Computed values

## Lu2CoMoO6 [P21/m]
r²SCAN+U results
volume: 11.5 Å³ per atom

## NaFe2F6 [P312]
r²SCAN+U results
density: 3.53 g/cm³
energy above competing phases: 23 meV/atom

## CsBi2 [P-3m1, no. 164], spin polarisation off
r2SCAN meta-GGA results
energy of formation: -0.32 eV per atom

## Y2In3N5 [P21]
HSE06 hybrid DFT results
computed least direct gap: 2.39 eV

## NaOCN [R3m, no. 160]
r2SCAN meta-GGA results
density: 1.94 g/cm³
cohesive energy: 5.12 eV/atom
experiment: density = 1.937 g/cm³ (F5_1 type)

## orthorhombic SmAlO3
DFT (PBE) results
remark: 4f moments left out
net moment: 0.00 μB per atom

## SrMnO3 [P63/mmc]
r²SCAN+U results
density: 5.12 g/cm³

## GdMg2 [Fd-3m, no. 227]
r2SCAN meta-GGA results
largest atomic moment: 7.66 μB
magnetisation: 0.00 T
size of the spin polarisation at Fermi level: 0.0 %
lead of parallel spins over the best other order: -12 meV per magnetic atom

## TaB4 [C2/m, no. 12]
r2SCAN meta-GGA results
net moment: 0.00 μB per atom

## Tl2Ca2O5 [Cmc21]
r2SCAN meta-GGA results
net moment: 0.00 μB per atom

## Mn2SeO6 [P312, no. 149]
r²SCAN+U results
energy of formation: -1.45 eV per atom

## MgCd(SeO3)2 [P21/c, no. 14]
r2SCAN meta-GGA results
computed band gap: 4.28 eV

## Ti5Te4 [I4/m, no. 87]
r2SCAN meta-GGA results
shear modulus: 33 GPa
Young's modulus: 86 GPa

## Ba2Sr2As2Te [P63/mmc, no. 194]
r²SCAN+rVV10 results
energy of formation: -1.53 eV per atom

## K2OsTaO6 [R-3m, no. 166]
r²SCAN+rVV10 results
computed band gap: 0.75 eV

## LaOBr [P4/nmm, no. 129]
HSEsol results
computed band gap: 5.08 eV
experiment: optical gap = 5.35 eV (powder, diffuse reflectance edge)

## CuFe2S6 [Pmn21, no. 31]
DFT (PBE) results
volume: 14.7 Å³ per atom

## CaMnC [P42/mmc]
DFT (PBE) results
largest atomic moment: 2.55 μB
magnetisation: 0.00 T
size of the spin polarisation at Fermi level: 0.0 %
lead of parallel spins over the best other order: -85 meV per magnetic atom

## Rb2TiN2 [Ibam, no. 72]
r²SCAN+rVV10 results
bulk modulus: 46 GPa

## SmMg3Rh2Ag2 [P4/mmm, no. 123]
r2SCAN meta-GGA results
volume: 18.0 Å³ per atom

## Y2MgAl3 [R-3m, no. 166]
r2SCAN meta-GGA results
energy of formation: -0.45 eV per atom

## Mn2Cu3Si [P63/mmc, no. 194]
r2SCAN meta-GGA results
computed band gap: 0.00 eV

## CuCoI3 [P63, no. 173]
r²SCAN+U+rVV10 results
largest atomic moment: 2.57 μB
magnetisation: 0.00 T
lead of parallel spins over the best other order: -10 meV per magnetic atom

## KCdAs [P-6m2, no. 187]
HSE06 hybrid DFT results
computed least direct gap: 0.53 eV